Calculated properties

r2SCAN meta-GGA predicts that YNi3P2 in P6/mmm has a crystallographic density Dx of 6.72 g/cm³, a cohesive energy Ec of 4.92 eV atom⁻¹ and a density of states at the Fermi level of 0.47 per eV per atom. r2SCAN meta-GGA gives AgHgSCl in #11 a crystallographic density Dx of 5.88 g/cm³, an energy above the lowest-energy combination of other phases of 42 meV/atom and a cohesive energy Ec of 2.31 eV atom⁻¹. r²SCAN+rVV10 predicts that WRuSn in F-43m has a crystallographic density Dx of 12.00 g/cm³, a cohesive energy Ec of 6.04 eV atom⁻¹ and a density of states at the Fermi level of 0.011 per eV per atom. PBEsol, at 300 K with vibrations gives WO2 in #4 a mean atomic volume at room temperature from the PBEsol functional with lattice vibrations of 10.85 Å3/atom. As measured, WO2 (P21/c) has a volume of 11.09 Å³/atom (diffraction). r2SCAN meta-GGA gives FeRuOsGa in F-43m an enthalpy of formation of -0.09 eV atom⁻¹. r2SCAN meta-GGA predicts that CdFe2S4 in #113 has a stabilisation energy of the lowest-energy order found (collinear or non-collinear) with respect to the candidate's own magnetic order of 19.6 meV per magnetic atom, an energy gain of noncollinear order at fixed geometry of 29.4 meV per magnetic atom, an angle between the closest noncollinear magnetic moments of 114 °, an energy gain of noncollinear order over the lowest collinear state of 19.6 meV per magnetic atom, an energy gain of noncoplanar order over the lowest coplanar or collinear state of 0.0 meV per magnetic atom and a stabilization energy of the lowest collinear or noncollinear state relative to the ferromagnet of 397 meV per magnetic atom. r2SCAN meta-GGA predicts that Rb2NaCrI6 in #164 has a max. atomic moment of 3.12 Bohr magnetons, a volume magnetization μ0M of 0.00 T and an energy change from FM to the most stable non-FM ordering of -3 meV per magnetic atom. DFT (PBE) predicts that LuPd2Ga in #225 has an enthalpy of formation of -0.81 eV atom⁻¹. r2SCAN meta-GGA gives MgP4 in #14 a total magnetic moment per atom of 0.00 μ_B/atom. a test of r²SCAN+U's magnetic order (no splitting calculated) predicts that NiMnTeO6 in #102 has a mean AM spin splitting at the HSE06 level of 0.000 eV. DFT (PBEsol) gives Ta2Cr3Fe in #194 an enthalpy of formation of -0.14 eV atom⁻¹. HSE06 hybrid DFT gives LuOCl in #12 a computed direct band gap of 6.13 eV. r2SCAN meta-GGA predicts that Ge3VO7(OH) in Pm has a total magnetic moment per atom of 0.00 μ_B/atom. DFT (PBE) predicts that U2BC in Cmcm has an enthalpy of formation of -0.22 eV atom⁻¹. r²SCAN+rVV10 gives Rb2VRh3As4 in #67 (remark: the magnetic order is undecided) a max. atomic moment of 1.60 Bohr magnetons, a volume magnetization μ0M of 0.00 T, a spin polarization ratio at the Fermi energy (absolute value) of 0.0 % and an energy change from FM to the most stable non-FM ordering of -3 meV per magnetic atom. r²SCAN+U predicts that cubic CoO in #225 has an enthalpy of formation of -1.23 eV atom⁻¹. In experiments on it, the formation enthalpy is -238.9 kJ/mol (cubic, 298 K). r2SCAN meta-GGA gives KSbSe2 in #9 an average volume per atom of 40.4 Å3/atom. In experiments on KSbSe2 (P-1), the volume is 30.48 Å³/atom (diffraction). r2SCAN meta-GGA predicts that Ag3Sb in #141 has a computed energy band gap of 0.00 eV. Measurements on Ag3Sb (phase not stated) find a band gap of 0 eV (metallic, no gap). HSE06 hybrid DFT gives MgCdB2O5 in #1 a computed energy band gap of 4.55 eV. r²SCAN+rVV10 predicts that RbPbF3 in #33 has an average volume per atom of 20.3 Å3/atom. r2SCAN meta-GGA predicts that AgTcO4 in #121 has a total magnetic moment per atom of 0.00 μ_B/atom. r²SCAN+U gives Cs3NiO2(SeO3) in #2 an enthalpy of formation of -1.46 eV atom⁻¹. r2SCAN meta-GGA gives Ba2CuPdO4 in #38 an enthalpy of formation of -1.81 eV atom⁻¹. r²SCAN+U predicts that VO2 in #63 has an average volume per atom of 18.3 Å3/atom. In experiments on VO2 (P21/c), the volume is 9.79 Å³/atom (diffraction). r²SCAN+U predicts that BaNdFe2O5 in #123 (remark: the crystal is unstable) has an O2 release energy of 5.69 eV per molecule. r²SCAN+U gives CsBaMoF6 in #216 an enthalpy of formation of -3.31 eV atom⁻¹. r2SCAN meta-GGA gives ZrTi2B2C in Cmmm a total magnetic moment per atom of 0.00 μ_B/atom. r²SCAN+rVV10 predicts that Cs2Zn3SnAs4 in #132 has a crystallographic density Dx of 5.49 g/cm³, an energy above the lowest-energy combination of other phases of 8 meV/atom and a cohesive energy Ec of 2.69 eV atom⁻¹. r2SCAN meta-GGA predicts that Th2CuGa6 in #225 has a crystallographic density Dx of 8.90 g/cm³, an energy above the lowest-energy combination of other phases of 73 meV/atom, a cohesive energy Ec of 4.11 eV atom⁻¹ and a density of states at the Fermi level of 0.40 per eV per atom. r2SCAN meta-GGA gives NiTi3S6 in #163 a max. atomic moment of 0.93 Bohr magnetons, a volume magnetization μ0M of 0.02 T, a spin polarization ratio at the Fermi energy (absolute value) of 55 % and an energy change from FM to the most stable non-FM ordering of 20 meV per magnetic atom. r2SCAN meta-GGA gives KIF6 in #148 an enthalpy of formation of -2.02 eV atom⁻¹. the learned potential PET-MAD, at its own relaxed structure and not DFT's predicts that CaSn2ICl5 in #40 has a V0 (MLIP-relaxed structure) of 27.90 Å3/atom, a formation energy from a machine learning potential at its own optimized geometries of -1.545 eV atom⁻¹ and an energy relative to competing phases from a machine-learning potential at its own optimized geometries of 33 meV/atom.